DFT results

InGa5Al2As8 (C2), at 4.5 GPa by HSE06 hybrid DFT -> electron effective mass m* 0.13 m_0
SrPdBr6 (R-3m) by HSE06 hybrid DFT (remark: doubtful: it relaxed to a cell whose proportions differ from the given one's by over 8%) -> average volume per atom 38.4 Å³ per atom
HfV6P4 (P-6m2) by MACE-MPA-0 (machine-learned potential) -> bulk modulus B 224 GPa
AgPtCuAl5 (P4mm) by r2SCAN meta-GGA -> lattice parameter along the a axis 2.829 Å, unit cell dimension c 14.99 Å, mass density 6.941 g/cm³, nearest-neighbor distance averaged over all atoms 2.674 Å, shortest Pt–X distance (X in the first shell) 2.646 Å, maximum first-shell Pt–neighbour separation r_max 2.829 Å
TlAuSe (Cmcm) by PET-MAD-S 1.6 (machine-learned potential) -> formation energy -0.32 eV atom⁻¹
Cu10AlSn (P-62m) by r2SCAN meta-GGA -> formation energy -0.04 eV atom⁻¹
Ge7SiC8 (R3m), at 0.5 GPa by r²SCAN+rVV10 -> average volume per atom 12.2 Å³ per atom
Sr2ZrPbO6 (P21/c) by DD-PBE0 -> computed band gap 4.00 eV
CoI2, sheet by MS2 -> electron affinity 4.84 eV
Co6HfGe4 (P-6m2) by GGA-PBEsol -> average volume per atom 12.5 Å³ per atom
MnZnF4 (P-1) by r2SCAN meta-GGA (remark: not the ground state) -> Voigt–Reuss–Hill shear modulus 29.57 GPa, polycrystalline Young's modulus (Hill) 80.38 GPa, highest spin moment of any atom 4.408 Bohr magnetons, polycrystalline Poisson's ratio ν (Hill average) 0.359, polycrystalline longitudinal sound velocity 5.462 km s⁻¹, polycrystalline transverse sound velocity 2.561 km s⁻¹
HfZrTiNi4As3P (Pm), biaxial ε∥ = -1%, (001) plane by r2SCAN meta-GGA -> maximum first-shell As–neighbour separation r_max 2.768 Å, perpendicular strain ε⊥ along the (001) normal 0.764 %
NaMgSb (P4/nmm), +2% uniaxial strain along [110] by GGA-PBEsol (remark: without LO-TO splitting) -> highest phonon wavenumber at q = 0 (without LO–TO splitting) 277 cm^-1
ZrFeRhIn (F-43m) by DFT-LDA (remark: doubtful: it includes the strain energy of another functional's geometry) -> formation energy -0.43 eV atom⁻¹
Ag3In (I4/mmm), -0.8% uniaxial strain along [001] by BLYP -> density of states within about 0.2 eV of the Fermi energy 0.315 states/eV per atom, avg. Fermi velocity vF 11.98 10⁵ m/s, total energy per atom referenced to zero strain 0.137 meV atom⁻¹, stress along the uniaxial loading direction (positive for tension) -0.219 GPa
ordered Ba0.5Sr0.5AlF5 (C2) by GGA-PBEsol (remark: doubtful) -> hole eff. mass (directional harmonic avg.) 6.722 m_0
Zr4PSe5 (C2/m) by GGA-PBEsol -> bulk modulus B 68 GPa
B-type Sc2O3 (C2/m) by PET-OMat-S (machine-learned potential) -> average volume per atom 11.4 Å³ per atom [experimental value: Sc2O3 (Ia-3): volume 11.89 Å³/atom (296 K, diffraction)]
Ag2AlGaS4 (I-42m) by CAM-B3LYP -> computed smallest direct gap 5.012 eV
Pt3AuAs8 (R-3) by GGA-PBEsol -> average volume per atom 18.4 Å³ per atom
Y3NbO7 (Pnma), constrained to the La3NbO7 lattice by r2SCAN meta-GGA -> computed band gap 3.34 eV
TiNi4Zn2Ge (P4/mmm), 100% unlike-species pairs, P4/mmm ordering by r²SCAN+rVV10 -> density of states within about 0.4 eV of the Fermi energy 0.621 states/eV per atom
MgGa2SnN4 (Pmm2) by r2SCAN meta-GGA -> median optical transition energy 6.762 eV, relative energy E_rel (reference: I-42m ordering) 44.84 meV atom⁻¹
FeSbTe (P21/c) by PET-OMat-S (machine-learned potential) -> formation energy -0.13 eV atom⁻¹
Nb2Si3C5 (I-4m2), biaxial ε∥ = -1.2%, (001) plane by GGA-PBEsol -> computed band gap 0.00 eV
Ca3Al3Ge2NbO14 (P321) by DD-RSH-CAM -> computed smallest direct gap 7.483 eV
ordered BeGeP1.5Sb0.5 (C2), constrained to the Be2Ge2P3As lattice by HSE12s -> computed smallest direct gap 1.236 eV
CsKMg2BiSb (Aem2) by PET-MAD-S 1.6 (machine-learned potential) -> lowest Γ-point phonon frequency excluding acoustic modes (imaginary reported as negative) 41.04 cm^-1
V5PtC2 (Immm) by PET-MAD-S 1.6 (machine-learned potential) (remark: without LO-TO splitting) -> highest phonon wavenumber at q = 0 (without LO–TO splitting) 654 cm^-1
YIr3Si2 (P6/mmm) by HSE06 hybrid DFT (remark: without LO-TO splitting) -> highest phonon wavenumber at q = 0 (without LO–TO splitting) 467 cm^-1
Ca2SiS4 (P21/m) by HSE06 hybrid DFT -> mass density 2.505 g/cm³, nearest-neighbor distance averaged over all atoms 2.316 Å, lattice parameter along the a axis 6.449 Å, lattice constant b 6.601 Å, unit cell dimension c 7.727 Å, β (conventional cell) 107.6 °
CdZn5S6 (R3) by WC -> hole eff. mass (directional harmonic avg.) 0.432 m_0